Computed values

Within HSE06 hybrid DFT, In3TaO7 (P-1) is found to have a calculated direct band gap of 3.10 eV, a bandgap calculated with spin–orbit coupling (SOC) of 3.09 eV and a calculated min. direct gap (incl. SOC) of 3.09 eV. Within HSE06 hybrid DFT, tetragonal C24H24BN (I-42m, No. 121) is found to have a calculated direct band gap of 4.86 eV and a bandgap calculated with spin–orbit coupling (SOC) of 4.80 eV. alpha-PbO (P4/nmm) was studied in GW (G0W0@r²SCAN), where its calculated direct band gap equals 3.33 eV, its renormalisation factor Z at the valence-band maximum equals 0.77, its spectral weight of the quasiparticle peak at the CBM equals 0.82, its bandgap calculated with spin–orbit coupling (SOC) equals 2.18 eV and its calculated min. direct gap (incl. SOC) equals 3.34 eV. Experimentally, it has a smallest direct gap of 2.84 eV (300 K, optical absorption) and a band gap of 1.9 eV (litharge (α, tetragonal)). Within HSE06 hybrid DFT, Mg4NCl5 (C2/m) is found to have a calculated direct band gap of 4.82 eV and a bandgap calculated with spin–orbit coupling (SOC) of 4.82 eV. dolomite-type B2BaO6Ti (R-3, No. 148) was studied in HSE06 hybrid DFT, where its calculated direct band gap equals 4.24 eV and its bandgap calculated with spin–orbit coupling (SOC) equals 4.24 eV. Within HSE06 hybrid DFT, BaSb2Se4 (P21/c) is found to have a calculated direct band gap of 1.87 eV, a bandgap calculated with spin–orbit coupling (SOC) of 1.57 eV and a calculated min. direct gap (incl. SOC) of 1.81 eV. triclinic C9H9NO3S (P-1, No. 2) was studied in r²SCAN+rVV10, where its calculated direct band gap equals 2.65 eV. monoclinic CdNa2PaSe4 (P2/m, No. 10) was studied in HSE06 hybrid DFT, where its calculated direct band gap equals 2.10 eV. Within HSE06 hybrid DFT, Rb4Mg3H10 (I4/mmm) is found to have a calculated direct band gap of 4.70 eV and a bandgap calculated with spin–orbit coupling (SOC) of 3.81 eV. Co2FeF8 (Fmm2) was studied in HSE06 hybrid DFT, where its calculated direct band gap equals 2.02 eV. cubic Cs2HgTe (Fm-3m, No. 225) was studied in HSE06 hybrid DFT, where its calculated direct band gap equals 2.68 eV, its bandgap calculated with spin–orbit coupling (SOC) equals 2.21 eV and its calculated min. direct gap (incl. SOC) equals 2.38 eV. Within HSE06 hybrid DFT, cubic Fr2GaI6In (Fm-3m, No. 225) is found to have a calculated direct band gap of 1.32 eV, a bandgap calculated with spin–orbit coupling (SOC) of 0.43 eV and a calculated min. direct gap (incl. SOC) of 1.27 eV. Within HSE06 hybrid DFT, trigonal Cl6LiRuTl (P312, No. 149) is found to have a calculated direct band gap of 1.51 eV. Within HSE06 hybrid DFT, K3Sc3USe8 (R-3m) is found to have a calculated direct band gap of 2.08 eV. Within HSE06 hybrid DFT, monoclinic Ba2Li2S5U (C2/m, No. 12) is found to have a calculated direct band gap of 2.36 eV. Within HSE06 hybrid DFT, triclinic C16H28Cl2F6P2Pd (P-1, No. 2) is found to have a calculated direct band gap of 4.02 eV and a bandgap calculated with spin–orbit coupling (SOC) of 3.96 eV.